DFT (PBEsol) predicts that ordered Zr0.5Ti1.5AgCu (space group No. 107) has a bulk elastic modulus of 134 GPa.
evGW0@r2SCAN predicts that hexagonal zinc telluride (space group No. 186) (+1.12% shear strain between [0001] and [1-100]) has a theoretical VBM–CBM gap of 2.60 eV. In experiments on ZnTe (P63mc), the band gap is 2.3 eV (nanostructure, micro-photoluminescence of single nanowires at room temperature).
Hartree-Fock predicts that Cs2AuBi (space group Cmcm) has a mean atomic volume of 52.4 Å^3/atom.
B3LYP gives Cu2SOH2 (space group No. 31) a theoretical smallest valence-to-conduction band gap at the same k-point of 2.943 eV.
r2SCAN+D3(BJ) gives NS2O (space group P-1) (at 4 GPa) a theoretical VBM–CBM gap of 1.70 eV.
PBEsol on HSE06 bands+SOC predicts that Sc2CS (space group No. 160) (+2% biaxial strain in the (0001) plane) (remark: doubtful) has a direction-averaged hole drift mobility at 300 K of 103.0 cm² V⁻¹ s⁻¹, an average μ_h in the strain plane at 300 K of 17.08 cm² V⁻¹ s⁻¹ and a hole mobility μ_⊥ at 300 K (perpendicular to the strain plane) of 275.0 cm² V⁻¹ s⁻¹.
r2SCAN meta-GGA predicts that Mg2Sn3S3Se2 (space group R-3m) (on the lattice of Mg2Pb3S3Se2) has a theoretical VBM–CBM gap of 0.38 eV.
PBEsol+D3(BJ) gives CsLiGeF6 (space group No. 149) a mean atomic volume of 16.4 Å^3/atom.
r2SCAN+D3(BJ) predicts that In2Al4Sb3As3 (space group P3m1) (remark: doubtful: the gap is so narrow that the bands may be crossed or inverted) has a theoretical VBM–CBM gap of 0.14 eV.
HSE06 hybrid DFT predicts that ordered Cs1.5Rb0.5LiP (space group No. 6) (+1.5% uniaxial strain along [100]) has a theoretical VBM–CBM gap of 1.59 eV.
OFR2 gives Sn2Si7C (space group R3m) (+1.5% biaxial strain in the (0001) plane, other dimensions held) a theoretical VBM–CBM gap of 0.00 eV.
r2SCAN meta-GGA predicts that W2NbMo (space group P-1) has a DOS near E_F (about ±0.4 eV) of 0.425 states/eV per atom, a highest Γ-point phonon frequency of the simulation cell of 270.4 1/cm and a mixing energy relative to WMo and WNb in the P21/m structure of -47.95 meV atom⁻¹.
B3LYP gives boron nitride (space group No. 42) (+4.5% shear strain between [001] and [100]) a theoretical VBM–CBM gap of 5.10 eV. Experimentally, unstrained BN (hexagonal, P63/mmc) has a band gap of 6.0 eV (direct).
SevenNet-l3i5 (machine-learned potential) gives La2AgIn3 (space group No. 8) a VRH shear modulus G of 13.17 GPa, an E_VRH of 36.10 GPa, a ν_VRH of 0.371, an aggregate compressional wave velocity V_P of 2.979 km/s, a transverse elastic wave velocity in the polycrystal of 1.350 km/s and a θ_D from the mean sound velocity of 149.3 K.
optB86b-vdW predicts that ordered Zn0.75Cd0.25S0.5Se0.5 (space group No. 8) has a CBM effective mass of 0.11 m_e.
GW (G0W0 from HSE06) gives ordered In0.5Ga0.25Al0.25P (space group No. 8) a theoretical smallest valence-to-conduction band gap at the same k-point of 2.194 eV.
HSE06 hybrid DFT gives CdZn2SSe2 (space group No. 8) (+3% uniaxial strain along [100], other dimensions held) a theoretical smallest valence-to-conduction band gap at the same k-point of 1.938 eV.
r2SCAN meta-GGA predicts that TiMoN (space group P4/nmm) (on the lattice of HfMoN) has a lowest zone-center optical phonon frequency (negative if imaginary) of 133.4 1/cm.
DFT (PBEsol) predicts that Ca2IrCdC (space group No. 123) (remark: without LO-TO splitting) has an ω_max(Γ) of 759 1/cm.
DFT (PBEsol) gives TaWN2 (space group Cmc21) an E_form of -0.84 eV/atom.
optB88-vdW gives NaAgAlF6 (space group No. 5) a theoretical VBM–CBM gap of 0.00 eV.
r2SCAN+rVV10 predicts that Ca2NiRh (space group No. 71) has a mean atomic volume of 19.2 Å^3/atom.
DFT-LDA predicts that ordered Ga0.75Al0.25As0.25Sb0.75 (space group No. 8) (remark: doubtful: it includes the strain energy of another functional's geometry) has an E_form of -0.17 eV/atom.
DFT (PBEsol) predicts that CaNiZnAl2 (space group No. 107) (on the lattice of SrNiZnAl2) has a DOS near E_F (about ±0.2 eV) of 0.589 states/eV per atom.